Calculated properties

With DFT-PBE, we obtain for InP3O9 (#9) (under biaxial strain of +0.8% in the (001) plane) a cell parameter a of 13.92 Å, a cell length b of 6.747 Å, a unit cell dimension c of 9.827 Å, a density ρ of 3.194 g/cc, a mean nearest-neighbour distance of 1.573 Å and a minimum distance from P to its nearest neighbors of 1.494 Å. Experimentally, unstrained InP3O9 (monoclinic, Cc) has a density of 3.41 g/cm³ (experimental density).
With DFT-PBE, we obtain for SnPbZr2O6 (#25) (uniaxial strain ε = -0.75% along [010]) a cell parameter a of 4.131 Å, a cell length b of 8.242 Å, a unit cell dimension c of 4.372 Å, a density ρ of 6.742 g/cc, a mean nearest-neighbour distance of 2.126 Å and a minimum distance from Zr to its nearest neighbors of 1.961 Å.
Calculations on Hf2ZrSiO8 (#8) (2.5 GPa) with DFT-PBE yield a cell parameter a of 15.04 Å, a cell length b of 3.208 Å, a unit cell dimension c of 6.185 Å, a density ρ of 6.728 g/cc, a mean nearest-neighbour distance of 1.893 Å and a minimum distance from Si to its nearest neighbors of 1.687 Å.
With PBE+U, we obtain for Ba4Mg3NiF16 (#8) a cell parameter a of 18.92 Å, a cell length b of 4.151 Å, a unit cell dimension c of 11.80 Å and a β (conventional cell) of 128.3 °.
Calculations on Y2CoP3 (#191) with DFT-PBE yield a cell parameter a of 7.938 Å and a unit cell dimension c of 3.892 Å.
With DFT-PBE, we obtain for GeSiO4 (#65) (uniaxial strain ε = +0.5% along [100]) a cell parameter a of 6.157 Å, a cell length b of 6.206 Å, a unit cell dimension c of 2.796 Å, a density ρ of 5.121 g/cc, a mean nearest-neighbour distance of 1.826 Å and a minimum distance from O to its nearest neighbors of 1.807 Å.
With DFT-PBE, we obtain for Pb6SnS7 (R-3m) (at 3 GPa) a cell parameter a of 4.161 Å, a unit cell dimension c of 71.34 Å, a density ρ of 7.388 g/cc, a mean nearest-neighbour distance of 2.936 Å, a minimum distance from Pb to its nearest neighbors of 2.949 Å and a largest Pb–ligand distance in the first coordination shell of 2.957 Å.
With DFT-PBE, we obtain for GaAl3O6 (R3) a cell parameter a of 4.872 Å, a unit cell dimension c of 13.24 Å, a density ρ of 4.513 g/cc, a mean nearest-neighbour distance of 1.887 Å, a minimum distance from Ga to its nearest neighbors of 1.929 Å and a largest Ga–ligand distance in the first coordination shell of 2.120 Å.
With DFT-PBE, we obtain for ZrSn3S8 (#166) a cell parameter a of 7.465 Å, a unit cell dimension c of 18.24 Å, a density ρ of 3.984 g/cc, a mean nearest-neighbour distance of 2.599 Å, a minimum distance from S to its nearest neighbors of 2.597 Å and a largest S–ligand distance in the first coordination shell of 2.606 Å.
Calculations on Pt2GeSi (#26) with DFT-PBE yield a cell parameter a of 3.688 Å, a cell length b of 6.098 Å, a unit cell dimension c of 5.747 Å, a density ρ of 12.61 g/cc, a mean nearest-neighbour distance of 2.450 Å and a minimum distance from Si to its nearest neighbors of 2.406 Å.
Calculations on Pb5SiC2 (#156) (under biaxial strain of +1.5% in the (0001) plane) with DFT-PBEsol yield a cell parameter a of 3.377 Å, a unit cell dimension c of 18.75 Å, a density ρ of 9.753 g/cc, a mean nearest-neighbour distance of 2.497 Å, a minimum distance from C to its nearest neighbors of 1.439 Å and a largest C–ligand distance in the first coordination shell of 1.439 Å.
Calculations on NiCuAl (I-4m2) with DFT-PBE yield a cell parameter a of 3.980 Å, a unit cell dimension c of 5.460 Å, a density ρ of 5.731 g/cc and a mean nearest-neighbour distance of 2.413 Å.
With DFT-PBE, we obtain for HfPdSi (#62) (10 GPa) a cell parameter a of 6.475 Å, a cell length b of 3.824 Å, a unit cell dimension c of 7.491 Å, a density ρ of 11.21 g/cc, a mean nearest-neighbour distance of 2.533 Å and a minimum distance from Pd to its nearest neighbors of 2.453 Å. As measured, HfPdSi (Pnma) has a = 6.57, b = 3.874, c = 7.565 Å (diffraction, on the paper's own axes).
Calculations on BaSnO2 (#36) with rVV10 (remark: doubtful) yield a cell parameter a of 5.238 Å and a mean Ba-site bond distance (CN = 4) of 2.731 Å.
Calculations on CoNi3Si8 (#65) with DFT-PBEsol yield a cell parameter a of 7.579 Å, a cell length b of 10.67 Å, a unit cell dimension c of 3.795 Å, a density ρ of 4.974 g/cc, a mean nearest-neighbour distance of 2.301 Å and a minimum distance from Co to its nearest neighbors of 2.288 Å.
With DFT-PBE, we obtain for TiYSc2O6 (#155) (15 GPa) a cell parameter a of 5.449 Å, a unit cell dimension c of 13.21 Å, a density ρ of 4.731 g/cc, a mean nearest-neighbour distance of 1.990 Å, a minimum distance from Sc to its nearest neighbors of 2.011 Å and a largest Sc–ligand distance in the first coordination shell of 2.080 Å.